Simulation summary

- monoclinic GeN8Si5 in Pm, +1% biaxial strain in the (001) plane: HSE06@PBE calculated bandgap 5.44 eV
- orthorhombic Fe2MnPd5Pt4 in Pmmm: LDA calculated bandgap 0.00 eV
- Sb2Se3 in Pnma, -4.5% uniaxial strain along [001], other dimensions held: HSE06@PBE (remark: doubtful: the k-points may have missed a band edge, or a crossing of bands) calculated bandgap 0.95 eV [experiment: unstrained Sb2Se3 (Pnma): band gap = 1.2 eV (300 K)]
- monoclinic AgO: HSE06@PBE (remark: doubtful: the step to a band edge, which was taken from another method's bands, may not hold here) calculated bandgap 0.59 eV [experiment: band gap = 1.0 eV (lower end of a quoted experimental range)]
- tetragonal AlBN2 in P-4m2: HSE06@PBE calculated bandgap 4.44 eV
- trigonal CdSSeZn in P3m1: HSE06 calculated bandgap 1.83 eV [experiment: Cd0.5Zn0.5S0.5Se0.5 (wurtzite, P63mc): band gap = 2.45 eV (film, 300 K, optical transmission)]
- monoclinic HfN4SnZn2 in Pc, -0.75% uniaxial strain along [010]: PBE calculated bandgap 1.18 eV
- rhombohedral Mn2O6SnTi in R3: PBE+U calculated bandgap 1.88 eV
- ZnSnF6 in Pm, +2% biaxial strain in the (100) plane: HSE06@PBE calculated bandgap 3.98 eV
- trigonal AuBSe2 in P3m1: HSE06 calculated bandgap 0.00 eV
- NiRu in Pm-3m: PBE calculated bandgap 0.00 eV
- orthorhombic GeSSe in Imma: PBE calculated bandgap 0.00 eV
- cubic AgAlCu2 in F-43m: PBEsol calculated bandgap 0.00 eV
- monoclinic AgInO8W2 in P2/c, -0.8% biaxial strain in the (001) plane: LAK calculated bandgap 2.28 eV [experiment: AgInO8W2 (P2/c): band gap = 3.12 eV (nanostructure, UV-vis diffuse reflectance)]
- orthorhombic GeO8Si2Sn in Cmmm: HSE03 calculated bandgap 3.76 eV
- hexagonal B2HgLi in P-6m2, at 6 GPa: PBEsol calculated bandgap 0.00 eV